Computed values

Crystal & Space group & Case & experiment & Theory & Result \\
\hline
Bi4Sb2Te9 & C2/m & - & - & r2SCAN+D3(BJ) & unit cell dimension a 22.65 angstrom; cell length b 4.346 angstrom; lattice parameter c 10.81 angstrom; density ρ 7.158 g/cm³; average distance from each atom to its closest neighbor 3.055 angstrom; cell angle beta (conventional cell) 103.7 deg \\
HfTiSi2 & #31 & - & - & DFT (PBEsol) & unit cell dimension a 3.687 angstrom; cell length b 6.641 angstrom; lattice parameter c 5.098 angstrom; density ρ 7.516 g/cm³; average distance from each atom to its closest neighbor 2.513 angstrom; min. internuclear distance 2.419 angstrom \\
CuInS2 & #194 & - & - & DFT (PBEsol) & unit cell dimension a 3.859 angstrom; lattice parameter c 13.93 angstrom \\
PtNi3Al4 & P4/mmm & - & - & DFT (PBE) & unit cell dimension a 2.913 angstrom; lattice parameter c 12.04 angstrom; density ρ 7.787 g/cm³; average distance from each atom to its closest neighbor 2.532 angstrom; average distance d_avg from Ni to the 8 nearest atoms 2.512 angstrom \\
Ba2CuO2Te & #123 & In-on-Cu substitution, 1 of 4 replaced & - & DFT (PBE) & unit cell dimension a 4.254 angstrom; lattice parameter c 7.680 angstrom; doped-site bond distance d_avg, averaged over the 4 nearest neighbours 2.215 angstrom; change in cell volume per atom 0.864 % \\
ScAl3N4 & Pm & Si substituting for N (site 2 of 4), 6.25% Si & - & DFT (PBEsol) & unit cell dimension a 5.219 angstrom; cell length b 3.220 angstrom; lattice parameter c 5.657 angstrom; doped-site bond distance d_avg, averaged over the 4 nearest neighbours 2.349 angstrom; change in cell volume per atom 4.995 % \\
Mg3Zn3S2Se4 & #115 & Fe-on-Zn substitution (next to 2 S and 2 Se), Fe doping level: 8.33% & - & DFT (PBEsol) & unit cell dimension a 4.017 angstrom; lattice parameter c 17.12 angstrom; doped-site bond distance d_avg, averaged over the 4 nearest neighbours 2.373 angstrom; change in cell volume per atom -0.131 % \\
Pd2Si & #189 & - & a = 6.5 Å (Fe2P type) & DFT (PBEsol) & unit cell dimension a 6.467 angstrom; lattice parameter c 3.450 angstrom \\
TaSnSe4 & #164 & - & - & PBE+D3(BJ) & unit cell dimension a 3.648 angstrom; lattice parameter c 12.15 angstrom \\
Zr2Ga & #140 & - & a = 6.708, c = 5.437 Å (diffraction) & r2SCAN meta-GGA & unit cell dimension a 6.701 angstrom; lattice parameter c 5.439 angstrom; density ρ 6.858 g/cm³; average distance from each atom to its closest neighbor 2.826 angstrom; average distance d_avg from Zr to the 5 nearest atoms 2.887 angstrom \\
α-Sr2CrO4 & #139 & - & a = 3.819, c = 12.505 Å (powder XRD) & DFT (PBE) & unit cell dimension a 3.808 angstrom; lattice parameter c 12.74 angstrom; density ρ 5.235 g/cm³; average distance from each atom to its closest neighbor 2.105 angstrom; min. internuclear distance 1.904 angstrom \\
Sr2TiSnO6 & #87 & - & - & DFT (PBE) & unit cell dimension a 5.655 angstrom; lattice parameter c 8.117 angstrom; density ρ 5.601 g/cm³; average distance from each atom to its closest neighbor 2.117 angstrom; average distance d_avg from Sr to the 12 nearest atoms 2.849 angstrom \\
Pt5S2Se8 & #12 & - & - & PBE+D3(BJ) & unit cell dimension a 20.34 angstrom; cell length b 3.729 angstrom; lattice parameter c 8.069 angstrom; density ρ 9.553 g/cm³; average distance from each atom to its closest neighbor 2.481 angstrom; cell angle beta (conventional cell) 108.3 deg \\
Sn3Si3N8 & Pm & - & - & r2SCAN meta-GGA & unit cell dimension a 8.207 angstrom; cell length b 3.142 angstrom; lattice parameter c 8.230 angstrom; density ρ 4.941 g/cm³; average distance from each atom to its closest neighbor 1.813 angstrom; cell angle beta (conventional cell) 119.0 deg \\
ZrSnSe4 & C2/m & - & - & PBE+D3(BJ) & unit cell dimension a 13.59 angstrom; cell length b 3.770 angstrom; lattice parameter c 6.696 angstrom; density ρ 5.773 g/cm³; average distance from each atom to its closest neighbor 2.701 angstrom; cell angle beta (conventional cell) 118.1 deg \\
Ca2BiNbO6 & #38 & Ta-on-Nb substitution, 1 of 4 replaced & - & r2SCAN meta-GGA & unit cell dimension a 7.421 angstrom; cell length b 5.959 angstrom; lattice parameter c 9.507 angstrom; doped-site bond distance d_avg, averaged over the 4 nearest neighbours 1.848 angstrom; change in cell volume per atom 0.042 % \\